Computed values

Compound & Symmetry & Case & Theory & Remark & Result & experimental value \\
\hline
UB2 & P6/mmm & neutral C interstitial, 36-atom cell, U-rich & r²SCAN & - & defect formation energy 3.07 eV & - \\
Sc3RhCo2Ge3 & Amm2 & (010) surface, 11.0 Å film & HISS & - & calculated band gap 0.00 eV & - \\
delta-Al3Ni2 & No. 164 & Mo incorporated on the Ni sublattice, 1 out of 12 & r²SCAN & - & density of states within about 0.4 eV of the Fermi level 0.359 states/eV per atom & - \\
monoclinic BaSr3Hf2Se8 & No. 6 & - & r²SCAN & - & volume 31.6 Å³/atom & - \\
SrCuBi & P63/mmc & (11-20) surface, 4.6 Å film & r²SCAN & - & ionization energy 3.90 eV & - \\
CdZn4S5 & Imm2 & (100) surface, 7.7 Å film & HSEsol & - & electron affinity 3.50 eV & - \\
trigonal HfTiNbN3 & No. 156 & - & r²SCAN & doubtful: the result may have an error that comes from the set-up or the analysis & density of states within about 0.4 eV of the Fermi level 0.399 states/eV per atom & - \\
TiCo2Al5 & P2/m & - & DFT-LDA & - & calculated band gap 0.00 eV & - \\
tetragonal Ta4NiAl & No. 124 & neutral Ta-site vacancy, relative to the pure elements, supercell of 24 atoms & HSE & doubtful: it includes the strain energy of another functional's geometry & defect formation energy 3.98 eV & - \\
monoclinic Ca6Si2O & No. 14 & Sr incorporated on the Ca sublattice (site 1 of 3), 1 out of 24 & LC-ωPBE & - & calculated widest gap near the Fermi level 4.931 eV; calculated gap between filled and empty levels 4.931 eV & - \\
full-Heusler CsK2Sb & - & (110) slab, 9.1 Å thick & SCAN+rVV10 & - & electron affinity 2.35 eV & CsK2Sb (cubic, Fm-3m): electron affinity 1.1 eV (p-type) \\
TiNb7 & I4/mmm & (100) surface, 6.9 Å film & HSE & doubtful: it includes the strain energy of another functional's geometry & surface energy 2.21 J/m2 & - \\
trigonal Mg6Pd2Zn & No. 164 & - & AM05 & - & density of states within about 0.4 eV of the Fermi level 0.303 states/eV per atom & - \\
Y2Se2Te & Immm & (010) surface, 8.4 Å film & r²SCAN & - & calculated band gap 1.94 eV & - \\
monoclinic Sc6Se5 & No. 12 & (110) slab, 10.8 Å thick & r2SCAN+rVV10 & - & density of states within about 0.2 eV of the Fermi level 0.697 states/eV per atom & - \\
orthorhombic Co4SiGe & No. 31 & - & GGA-PBEsol & - & mean distance from Ge to its 10 nearest neighbours 2.416 Å & - \\
rhombohedral Al4Hf2ZrC6 & No. 160 & Si incorporated on the C sublattice (site 2 of 6), 1 out of 24 & HSE & doubtful: it includes the strain energy of another functional's geometry & substitution energy 3.52 eV & - \\
orthorhombic Si4C3Ge & No. 38 & neutral Ge-site vacancy, relative to the pure elements, supercell of 32 atoms & r²SCAN & doubtful & defect formation energy -0.78 eV & - \\
cubic CaIn5O8 & No. 216 & Pb incorporated on the In sublattice (4-fold site), 1 out of 20 & r2SCAN+SOC & - & density of states within about 0.4 eV of the Fermi level 0.075 states/eV per atom & - \\
orthorhombic Pt3Au & No. 47 & (110) slab, 9.1 Å thick & SevenNet-0 (machine-learned potential) & - & surface energy 1.27 J/m2 & - \\
Zn3V2O8 & Cmce & Ge substituting for Zn (site 1 of 2), 1 in 6 & HSE & - & calculated gap between filled and empty levels 2.623 eV & - \\
Sc3CoCu2 & P4/mmm & - & GGA-PBEsol & - & transverse speed of sound in a polycrystal 2.900 km/s; elastic Debye temperature 384.1 K & - \\
Cs2TiP2 & Ibam & V substituting for Ti, 1 in 6 & HSE & - & lattice constant a 7.752 Å; lattice constant b 14.17 Å; lattice constant c 6.423 Å; mean distance from the doped site to its 4 nearest neighbours 2.325 Å; change in volume per atom -0.519 % & - \\
rhombohedral CdInSbS & No. 160 & (11-20) slab, 11.0 Å thick & PBEsol+D3(BJ) & - & calculated band gap 0.95 eV & - \\
Cu3Al4 & R3m & (11-20) surface, 4.1 Å film & r²SCAN & doubtful: the cells may differ in a second way, such as a distortion that only some of them made, so their differences needn't come from the stated change & density of states within about 0.2 eV of the Fermi level 0.383 states/eV per atom & - \\
Y2C & - & (10-11)-oriented slab, ca. 9 Å thick, outermost yttrium exchanged for scandium & r²SCAN & - & work function 2.89 eV & - \\
C40 TiSi2 & - & - & PBEsol+DMFT & - & largest lasting moment of a d shell in the paramagnet 0.085 μB; largest instantaneous moment of a d shell 1.635 μB; mass enhancement of the quasiparticles 1.093 & - \\
WAs2 & C2/m & Te substituting for W, 1 in 12 & rev-vdW-DF2 & - & density of states within about 0.4 eV of the Fermi level 0.413 states/eV per atom & - \\
orthorhombic ZrSe2 & No. 29 & (100) slab, 10.0 Å thick & HSE06@PBE & - & calculated band gap 1.74 eV & bulk ZrSe2 (P-3m1): band gap 1.12 eV (single crystal, optical absorption) \\
Nb13Pd3 & Amm2 & - & HSE & - & density of states within about 0.4 eV of the Fermi level 0.683 states/eV per atom & - \\
rhombohedral Mg4Rh3Ni & No. 166 & Sn incorporated on the Mg sublattice (next to 3 Ni and 5 Rh), 1 out of 16 & AM05 & - & density of states within about 0.4 eV of the Fermi level 0.529 states/eV per atom & - \\
tetragonal Ca3Pd2 & No. 127 & neutral Pd-site vacancy, cell size N_atoms = 30 & HSE & - & density of states within about 0.4 eV of the Fermi level 0.405 states/eV per atom & - \\